Computed values

Formula & Space group & Case & Method & Result & experimental value \\
\hline
Sr6Nb7O21 & No. 148 & - & r2SCAN & mass per unit volume 5.54 g/cm^3; energy relative to competing phases 4 meV atom⁻¹; cohesion energy 6.52 eV/atom; DOS at EF 0.22 per eV per atom & - \\
ThOTe & No. 129 & - & HSEsol & calculated direct gap Eg^dir 0.64 eV; calculated Eg (with SOC) 0.24 eV; mass per unit volume 9.91 g/cm^3; energy relative to competing phases -93 meV atom⁻¹ & optical gap 1.45 eV (at an unstated temperature, by optical absorption, on a single crystal), density 9.72 g/cm³ (PbFCl type, X-ray density, X-ray diffraction) \\
Zr3Ni3Sb4 & I-43d & - & PBEsol & formation energy -0.7 eV/atom & - \\
monoclinic ZnWO4 & - & - & r2SCANh & calculated VBM–CBM gap 4.2 eV & - \\
Cu2Al2Te3S & No. 5 & - & r2SCAN & ε∞ (r2SCAN) 8.08 & - \\
CsCu3TiSe4 & No. 11 & temperature: 300 & PET-MAD, anharmonic (SCPH), on a structure that the potential relaxed and DFT didn't & static ω_min in the supercell (SCPH, ML potential, T = 300 K) 9 cm-1; static frequency of the softest cell-doubling mode at 300 K (SCPH, machine-learned potential) 9 cm-1; static frequency of the lowest Γ-point optical phonon, if polar, at 300 K from SCPH with a machine-learned potential 34 cm-1; anharmonicity score σ^A with quantum zero-point fluctuations at 300 K from SCPH using an MLIP 0.29; MLIP-based SCPH lattice vibrational free energy at 300 K -45.2 meV atom⁻¹; SCPH stabilisation temperature with a machine-learned force field 0.0 K & - \\
Bi2Sn2Te5 (0001) & No. 164 & - & r2SCAN & E_surf 0.0 J m-2 & - \\
HfZnAl & No. 74 & - & PBEsol & formation energy -0.4 eV/atom & - \\